Computed values

crystal & symmetry & case & experiment & functional & atomic volume [Å3/atom] \\
\hline
Sn2Pb3SeTe4 & R3m & - & - & r2SCAN+rVV10 & 32.1 \\
AlIn3P4 & P-43m & -1% uniaxial strain along [111] & - & PBEsol & 23.9 \\
PdIr$_{3}$ & R$\bar{3}$m & - & - & r2SCAN & 14.3 \\
Ba4Ge3O10 & I4/mmm & +1.5% uniaxial strain along [110] & - & r2SCAN & 13.3 \\
ordered Ta$_{0.5}$Nb$_{1.5}$Ni & Amm2 & -0.8% (100) biaxial strain & - & r2SCAN+SOC & 15.3 \\
Cs2K2Mg4SbP3 & I4mm & - & - & r2SCANh & 29.4 \\
Cd3S2Se & C2 & - & - & BEEF-vdW & 24.4 \\
ZnAgSc$_{4}$ & P4/mmm & - & - & LDA & 19.6 \\
ZrNi4Sn & F-43m & - & - & MACE-MPA-0 (machine-learned potential) & 13.7 \\
infinite-layer CuCaO$_{2}$ & - & -0.75% strain applied along the [110] axis & - & rMS-RPBEl & 12.2 \\
GaHf$_{2}$Si$_{3}$ & R$\bar{3}$m & - & - & optB88-vdW & 16.1 \\
W$_{3}$Ta$_{4}$ & I4/mmm & - & - & PBEsol & 16.7 \\
ordered CuIn$_{0.5}$Al$_{0.5}$Se$_{2}$ & I$\bar{4}$ & -0.75% (001) biaxial strain & - & PBEsol & 22.5 \\
Cd3Se2Te & C2 & - & - & PBEsol & 26.8 \\
Cs$_{2}$PoI$_{6}$ & I4/m & +4.5% (001) biaxial strain & unstrained Cs2PoI6 (Fm-3m): volume 45.52 Å³/atom (diffraction) & r2SCAN & 49.7 \\
InLuF$_{4}$ & C2/c & - & - & PBEsol & 17.9 \\
Sn$_{3}$Ge$_{4}$C$_{3}$ & Cm & - & - & MACE-MPA-0 (machine-learned potential) & 18.2 \\
Pb$_{3}$CrSeTe$_{3}$ & R3m & - & - & r2SCAN+rVV10 & 29.8 \\
SnSi$_{3}$CGe$_{3}$ & Pm & - & - & SevenNet-0 (machine-learned potential) & 20.4 \\
ordered CuIn$_{0.5}$Ga$_{0.5}$Se$_{2}$ & I$\bar{4}$ & - & - & r2SCAN+D3(BJ) & 24.3 \\
In2ZnSiN4 & Pm & - & - & HISS & 12.9 \\
NbWMoO9 & P3m1 & - & - & PET-OMat-S (machine-learned potential) & 14.9 \\
Al$_{4}$YSr & F$\bar{4}$3m & - & - & r2SCAN & 21.6 \\
MoTa$_{2}$Se$_{4}$Te$_{2}$ & P3m1 & -2.4% strain applied along the [11$\bar{2}$0] axis & - & rVV10 & 24.4 \\
alpha-tungsten diphosphide & - & +3% (100) biaxial strain & unstrained WP2 (C2/m): volume 14.60 Å³/atom (diffraction) & PET-OMat-S (machine-learned potential) & 15.6 \\
Nb$_{3}$S$_{5}$Se & P3m1 & - & - & rVV10 & 20.5 \\
WLuO$_{4}$ & Cmmm & - & - & TM & 12.7 \\
Cd3In2GaP3Se3 & Cm & +0.8% biaxial strain in the (010) plane & - & PBEsol & 25.8 \\
ordered GaAs$_{0.75}$P$_{0.25}$ & Amm2 & - & - & r2SCAN & 23.3 \\
ordered YTlTe$_{0.5}$S$_{1.5}$ & Cm & - & - & PBEsol & 26.9 \\
GaZrSc$_{2}$ & P4/mmm & - & - & SG4 & 20.7 \\
AlGa$_{2}$Mn$_{3}$ & Cmmm & - & - & r2SCAN+rVV10 & 13.3 \\